Formula & Symmetry & Method & Remark & Average volume per atom [Å³/atom] & expt. \\
\hline
Cd2P3I & C2/c & MACE-MPA-0+D3(BJ) (machine-learned potential) & - & 24 & Cd2P3I (Cc): volume = 23.74 Å³/atom (diffraction) \\
Ag2In3 & P-3m1 & DFT-PBEsol & - & 22 & - \\
rock-salt GeSe & Fm-3m & rev-vdW-DF2 & - & 22 & GeSe (Pnma): volume = 22.91 Å³/atom (diffraction) \\
ClCsI5RbSn & Imm2 & DFT-PBEsol & - & 41 & - \\
GeSiW & Pmmn & MACE-MPA-0 (machine-learned potential) & - & 14 & - \\
AlAs & - & PET-OMat-S+D3(BJ) (machine-learned potential) & - & 23 & volume = 22.67 Å³/atom (diffraction) \\
Cd3Hg3S3Se2Te & P31m & DFT-PBEsol & - & 28 & - \\
CoMo2W & C2/m & MACE-MPA-0 (machine-learned potential) & - & 15 & - \\
3R-CuInO2 & - & MACE-MPA-0 (machine-learned potential) & - & 14 & volume = 13.60 Å³/atom (diffraction) \\
C & Ia-3 & PET-OMat-S (machine-learned potential) & - & 6 & C (Fd-3m): volume = 5.67 Å³/atom (293 K, diffraction) \\
CSi4Sn & Cm & DFT-r2SCAN & - & 20 & - \\
zinc-blende CSn & - & DFT-PBEsol & - & 16 & - \\
CsKS & F-43m & RPBE & - & 44 & - \\
GeSi3TiZr & C2 & PET-OMat-S (machine-learned potential) & - & 16 & - \\
LiS3Te2Y3 & P-62m & SCAN & - & 39 & - \\
AlInO3 & C2/m & DFT-PBEsol & - & 12 & - \\
CdGa4O8Zn & F-43m & DFT (LDA) & - & 11 & - \\
HfSi2Ti & P21/m & DFT (LDA) & - & 15 & - \\
WSnO4 & Cmmm & PET-OMat-S (machine-learned potential) & doubtful: it relaxed to a cell whose proportions differ from the given one's by over 8% & 13 & WSnO4 (Pnna): volume = 13.65 Å³/atom (diffraction) \\
AuLaO2 & R-3m & SevenNet-0 (machine-learned potential) & - & 20 & - \\
Na2Te4Zn3 & P-43m & rSCAN & - & 30 & - \\
ellisite (AsS3Tl3) & R3m & DFT-r2SCAN & - & 28 & volume = 26.41 Å³/atom (diffraction) \\
SSe2Zn3 & P3m1 & PET-MAD-S 1.6 (machine-learned potential) & - & 22 & - \\
TiVCo6N2 & Fm-3m & DFT-PBEsol & - & 10 & - \\
Al4CoCu & I422 & DFT-PBEsol & - & 14 & - \\
Ta2GeSe & Imm2 & DFT-PBE & - & 18 & - \\
Al2CoZr6 & P-62m & MACE-MPA-0 (machine-learned potential) & - & 20 & - \\
AlAs8Ga4In3 & Pm & DFT (LDA) & - & 24 & - \\
MoSe3Y & P3m1 & PBE+D3(BJ) & - & 26 & - \\
CNb & P-6m2 & DFT-r2SCAN & - & 12 & CNb (Fm-3m): volume = 11.16 Å³/atom (diffraction) \\
Al2AsSb & Pmn21 & DFT-PBE & - & 27 & - \\
BGaP2 & R3m & PET-MAD-S 1.6+D3(BJ) (machine-learned potential) & - & 16 & - \\